Calculated properties

Within M06, Pt2GeO6 (C2/m) is found to have a calculated band gap Eg of 4.4 eV.
Within PBEsol+D3(BJ)+SOC, Si4GeC3 (P-43m) (-1.6% biaxial strain in the (001) plane) is found to have a D(E) averaged from about 0.2 eV below to about 0.2 eV above EF of 0.129 states/eV per atom.
Ca2VO3 (Immm) was studied in PBEsol+U+SOC, where its largest single-site spin moment (m_max) equals 2.575 μ_B and its magnitude of the largest atomic orbital magnetic moment equals 0.043 μ_B.
Within r2SCAN meta-GGA, NbNi2 intermetallic (Immm) (remark: without LO-TO splitting) is found to have a highest Γ-point phonon frequency of 239 cm^-1.
Within r2SCAN meta-GGA, Hf6CNO (P312) is found to have an average volume per atom of 16 Å³ per atom.
Ba4Mg2AgAuSn4 (Imm2) was studied in GGA-PBEsol (remark: doubtful: it relaxed to a cell whose proportions differ from the given one's by over 8%), where its Debye characteristic temperature from elastic data equals 179.6 K.
molybdenum mercury indium fluoride (MoHgInF6) (P312) was studied in DFT-LDA (remark: doubtful: it relaxed to a cell whose proportions differ from the given one's by over 8%), where its magnetic moment per atom equals 0.1 μB/atom.
Within SOGGA, RbCs2AsF6 (Fm-3m) is found to have an average volume per atom of 21 Å³ per atom.
Within HSE06 hybrid DFT, manganese aluminum fluoride (MnAlF5) (Immm) (+1.6% biaxial strain in the (100) plane) (remark: without LO-TO splitting) is found to have a highest Γ-point phonon frequency of 685 cm^-1.
Cd2YPO6 (R-3) was studied in GAM, where its average electronic part of the relative permittivity equals 4.452, its polarization-averaged long-wavelength refractive index equals 2.110 and its birefringence (ne − no) equals -0.062.
zirconium nickel silicide (ZrNiSi) (P-62m) was studied in GGA-PBEsol, where its formation energy per atom equals -0.9 eV/atom.
Within SevenNet-l3i5 (machine-learned potential), lead chromium oxide (PbCr2O6) (P-31m) (remark: doubtful: it relaxed to a cell whose proportions differ from the given one's by over 8%) is found to have a minimum optical phonon frequency ω_min at the Γ point (imaginary modes negative) of -78.67 cm^-1.
cesium yttrium selenide (CsYSe2) (P-3m1) was studied in r2SCAN meta-GGA, where its average volume per atom equals 33 Å³ per atom.
Within MS-PBEl, hafnium zirconium niobium nitride (Hf3ZrNb2N6) (P-6m2) is found to have a D(E) averaged from about 0.4 eV below to about 0.4 eV above EF of 0.329 states/eV per atom.
CuNi2InSb (P3m1) was studied in GGA-PBEsol, where its bulk modulus K equals 131 GPa.
Within r2SCAN+D3(BJ), rubidium potassium hydride (Rb4KH5) (R-3m) (-1% biaxial strain in the (0001) plane) is found to have a calculated smallest direct gap of 3.386 eV.
CaMn2P2 (P-3m1) (+1.5% uniaxial strain along [0001], other dimensions held) was studied in HISS (remark: doubtful), where its strain energy equals 1.568 meV per atom and its uniaxial tensile stress (negative in compression) equals 1.561 GPa.
Within LAK, BaSrAsBr (R3m) is found to have an average volume per atom of 37 Å³ per atom.
CaMg2NAs (P4/mmm) was studied in PET-OMat-S+D3(BJ) (machine-learned potential), where its Voigt–Reuss–Hill shear modulus equals 63.50 GPa, its Young's modulus (Voigt–Reuss–Hill average) equals 150.7 GPa, its C11 equals 162.1 GPa, its C12 equals 62.08 GPa, its C13 equals 27.17 GPa and its C33 equals 166.8 GPa.
cobalt aluminum silicide (Co2Al2Si) (P-3m1) (-1% uniaxial strain along [0001]) was studied in r2SCAN+rVV10, where its average volume per atom equals 13 Å³ per atom.
magnesium zinc sulfide (Mg3ZnS4) (I-42m) was studied in HSE06 hybrid DFT, where its calculated smallest direct gap equals 4.203 eV.
Within SevenNet-l3i5 (machine-learned potential), hafnium gallium carbide (Hf2GaC) (R-3m) is found to have an average volume per atom of 16 Å³ per atom.
lanthanum scandium platinum germanide (LaScPt2Ge2) (P-3m1) was studied in GGA-PBEsol (remark: without LO-TO splitting), where its highest Γ-point phonon frequency equals 239 cm^-1.
vanadium iron aluminum silicide (VFe4AlSi2) (R-3m) (-0.75% biaxial strain in the (10-10) plane) was studied in GGA-PBEsol, where its minimum optical phonon frequency ω_min at the Γ point (imaginary modes negative) equals 196.7 cm^-1.
ScHfMo4 intermetallic (F-43m) (at 10 GPa) was studied in PET-OMat-S (machine-learned potential), where its minimum optical phonon frequency ω_min at the Γ point (imaginary modes negative) equals 142.9 cm^-1.
sodium oxide (NaO3) (Imm2) was studied in HSE06 hybrid DFT, where its minimum optical phonon frequency ω_min at the Γ point (imaginary modes negative) equals 169.3 cm^-1.
calcium aluminum selenide (CaAl2Se4) (I422) was studied in TASK, where its calculated smallest direct gap equals 4.454 eV.
Au3VTe4 (P-43m) was studied in PET-OMAD-S (machine-learned potential), where its Voigt–Reuss–Hill shear modulus equals 14.48 GPa, its Young's modulus (Voigt–Reuss–Hill average) equals 36.21 GPa, its C11 equals 42.30 GPa, its C12 equals 15.12 GPa, its C44 equals 15.10 GPa and its isotropic Poisson ratio (VRH) equals 0.250.
strontium lead oxide (Sr3PbO4) (Amm2) was studied in r2SCAN+rVV10, where its hole conductivity effective mass (directional harmonic mean) equals 0.310 m_0 and its maximum phonon frequency at Γ (simulation cell) equals 292.4 cm^-1.
SnSiO4 (Cmmm) (+3% biaxial strain in the (010) plane) was studied in r2SCAN meta-GGA, where its strain energy equals 38.47 meV per atom and its half-trace of the in-plane stress tensor (compression negative) equals 19.90 GPa.
Within r2SCAN meta-GGA, TiNbWRu (Pmmm) is found to have a formation energy per atom of -0.3 eV/atom.
cubic BaSi2 (-2.4% biaxial strain in the (001) plane) was studied in r2SCAN meta-GGA, where its average volume per atom equals 25 Å³ per atom. Measurements on unstrained BaSi2 (P-3m1) find a volume of 25.20 Å³/atom (diffraction).